Computed values

compound	space group	system	method	remark	result	experiment
ZrNiGeAs	P4/nmm	shear strain of +2.25% between the [110] and [001] directions	DFT (LDA)	-	magnetic moment 0.00 μB/atom	-
CoTa	Pnma	-	DFT-PBEsol	-	density of states N(E) averaged over approximately EF ± 0.2 eV 0.658 states/eV per atom	-
FeCoGa	I4mm	-	DFT-r2SCAN	doubtful	incompressibility 152 GPa	-
WZ GaAs	-	shear strain of +3.6% between the [0001] and [1-100] directions	DFT-r2SCAN	-	energy at which optical absorption first reaches 10 per micrometre 2.374 eV; spectral reflectance at 589 nm 34.84 %; refractive index at a wavelength of 589 nm 3.864; imaginary part of the refractive index at 589 nm 0.247; refractive index at a wavelength of 193 nm 1.365; imaginary part of the refractive index at 193 nm 2.844	unstrained GaAs (F-43m): refractive index = 3.37 (at 1600 nm)
zinc-blende TaN	F-43m	-	DFT-r2SCAN	-	volume 13.3 A^3/atom	TaN (P6/mmm): volume = 11.28 Å³/atom (diffraction)
NiRu8MoTa2	P3m1	-	SOGGA	-	density of states N(E) averaged over approximately EF ± 0.4 eV 1.146 states/eV per atom	-
C15 Co2Ta	-	-	DFT-HSE06	doubtful	volume 13.5 A^3/atom	volume = 12.59 Å³/atom (diffraction)
Hf3B2N	P-3m1	uniaxial strain ∥ [0001]: +1.2%	DFT-PBEsol	-	density of states N(E) averaged over approximately EF ± 0.2 eV 0.263 states/eV per atom; strain-induced change in total energy 1.673 meV/atom; σ (uniaxial, tension positive) 3.414 GPa	-
Hf2Co2Zn	Immm	-	LAK	-	density of states N(E) averaged over approximately EF ± 0.2 eV 0.769 states/eV per atom	-
anatase TiO2	I41/amd	+2% biaxial strain in the (001) plane	GFN1-xTB (tight binding)	-	calculated minimum direct energy gap 1.714 eV	unstrained TiO2 (anatase, I41/amd): smallest direct gap = 3.5 eV
PbZnO3	R32	-	SevenNet-l3i5 (machine-learned potential)	-	volume 13.0 A^3/atom	-
Ca3RuS6	R-3c	on the lattice of Sr3RuS6	DFT-r2SCAN	-	mean NN distance 2.532 Å; average Ca-site bond length (8 nearest neighbors) 3.049 Å	-
PbFCl-type BiOBr	-	(001) in-plane biaxial strain of -4.5%	LAK	-	me* 0.38 mₑ	-
C3H9ClSi	P21/m	external pressure of 1 GPa	HSE06+D3	-	calculated band gap 7.49 eV	-
Sr2AlNbO6	P4/mmm	+2% uniaxial strain along [001]	DFT-HSE06	-	calculated band gap 1.92 eV	-
USb2	Pnma	-	MACE-MPA-0 (machine-learned potential)	without LO-TO splitting	highest-frequency Γ mode without LO–TO splitting 143 cm⁻¹	-
SrZnGe2O6	R-3	-	DFT-PBEsol	-	volume 13.2 A^3/atom	-
NiCoAs	P-62m	-	TPSS	doubtful: it includes the strain energy of another functional's geometry	ΔHf -0.16 eV per atom	-
Ir2MnTa	Pmmm	(001) in-plane biaxial strain of -0.75%	DFT-PBEsol	not the ground state	maximum distance from Mn to its first-shell neighbors 2.748 Å; ε⊥ (normal to the (001) plane) 0.849 %	-
SnMgSeTe	P3m1	-	rVV10	-	Hill shear modulus 8.25 GPa; isotropic Young's modulus in the Voigt–Reuss–Hill (VRH) scheme 22.40 GPa; c11 45.57 GPa; c12 24.46 GPa; c13 14.47 GPa; c33 40.56 GPa	-
wurtzite CdSe	P63mc	+2.25% shear strain between [0001] and [11-20]	EV93	-	calculated minimum direct energy gap 1.256 eV	unstrained CdSe (α, P63mc): band gap = 1.74 eV (298 K)
CuCoIrW	F-43m	-	DFT (LDA)	doubtful: it includes the strain energy of another functional's geometry	ΔHf 0.06 eV per atom	-
ordered GaSCl0.5I0.5	Pmm2	-	r2SCAN+rVV10	-	volume 23.5 A^3/atom	-
IrCo5Al6	Cmmm	-	DFT-HSE06	-	density of states N(E) averaged over approximately EF ± 0.4 eV 0.252 states/eV per atom	-